Formula & Space group & System & Theory & Result & lab value \\
\hline
Ag$_4$BC & P4/mmm, No. 123 & - & PBEsol & density of states within about 0.2 eV of the Fermi level 0.477 states/eV per atom & - \\
intermetallic CoCu$_5$ & P4/mmm, No. 123 & on the lattice of CoPt5 & HSE06 & density of states within about 0.2 eV of the Fermi level 0.322 states/eV per atom; spin polarisation near the Fermi level -15.21 %; largest spin moment on one atom 2.476 μB & - \\
TiIrCoAl & F-43m & at 8 GPa & MS-PBEl & density of states within about 0.2 eV of the Fermi level 0.262 states/eV per atom; mean Fermi velocity 4.637 10⁵ m/s; spin polarisation near the Fermi level 99.99 %; largest spin moment on one atom 1.203 μB & - \\
L12 CrNi$_3$ & - & - & WC & density of states within about 0.2 eV of the Fermi level 1.126 states/eV per atom; mean Fermi velocity 2.193 10⁵ m/s; spin polarisation near the Fermi level 75.96 %; largest spin moment on one atom 1.992 μB & - \\
zirconium niobium tungsten phosphide ZrNb$_2$WP$_4$ & Pmm2, No. 25 & - & r²SCAN & density of states within about 0.2 eV of the Fermi level 0.362 states/eV per atom & - \\
ordered Sr$_{0.5}$Ca$_{0.5}$Br & R$\bar{3}$m, No. 166 & +3% uniaxial strain along [1-100] & PBEsol & density of states within about 0.2 eV of the Fermi level 0.619 states/eV per atom; mean Fermi velocity 3.349 10⁵ m/s; energy relative to the unstrained cell 1.734 meV/atom; uniaxial stress, positive in tension 0.469 GPa & - \\
barium tin nitride BaSnN & P4$_2$/mmc, No. 131 & - & r²SCAN+SOC & density of states within about 0.2 eV of the Fermi level 0.511 states/eV per atom & - \\
ordered TiS$_{0.5}$Se$_{0.5}$Te & P3m1, No. 156 & -2.4% biaxial strain in the (0001) plane & OFR2 & density of states within about 0.2 eV of the Fermi level 0.442 states/eV per atom & - \\
tantalum titanium silicide TaTiSi & P$\bar{6}$2m, No. 189 & on the lattice of ZrTiSi & r²SCAN & density of states within about 0.2 eV of the Fermi level 0.854 states/eV per atom & - \\
intermetallic ZrRuPdGa & F$\bar{4}$3m, No. 216 & on the lattice of ZrRuCoGa & r²SCAN-L & density of states within about 0.2 eV of the Fermi level 0.651 states/eV per atom; mean Fermi velocity 3.919 10⁵ m/s & - \\
intermetallic TaPd$_5$ & Cmmm, No. 65 & +2.4% biaxial strain in the (010) plane & r²SCAN & density of states within about 0.2 eV of the Fermi level 0.499 states/eV per atom; energy relative to the unstrained cell 12.33 meV/atom; mean in-plane stress, positive in tension 5.173 GPa & - \\
PbSbTe$_3$ & P2$_1$/m, No. 11 & - & SCAN & density of states within about 0.2 eV of the Fermi level 0.537 states/eV per atom & - \\
titanium vanadium germanide Ti$_2$VGe$_6$ & C222, No. 21 & - & r²SCAN-L & density of states within about 0.2 eV of the Fermi level 0.409 states/eV per atom & - \\
beta-ErH2 & - & (110) biaxial strain, ε = -1% & PBEsol & density of states within about 0.2 eV of the Fermi level 2.143 states/eV per atom; mean Fermi velocity 0.573 10⁵ m/s; spin polarisation near the Fermi level -89.30 %; largest spin moment on one atom 2.510 μB; energy relative to the unstrained cell -4.425 meV/atom; mean in-plane stress, positive in tension -1.583 GPa & unstrained ErH2 (Fm-3m): ordered moment = 2.75 μB (powder, for Er, 166Er Mössbauer hyperfine field) \\
Pt$_3$SSe$_5$ & P3m1, No. 156 & - & r²SCAN+D3(BJ) & density of states within about 0.2 eV of the Fermi level 0.095 states/eV per atom & - \\
Co4N & Pm-3m & +2.4% biaxial strain in the (001) plane, other dimensions held & LDA & density of states within about 0.2 eV of the Fermi level 1.467 states/eV per atom; spin polarisation near the Fermi level -77.86 %; largest spin moment on one atom 1.870 μB & Co4N (Pm-3m): ordered moment = 1.43 μB (film, for Co, 300 K, XMCD) \\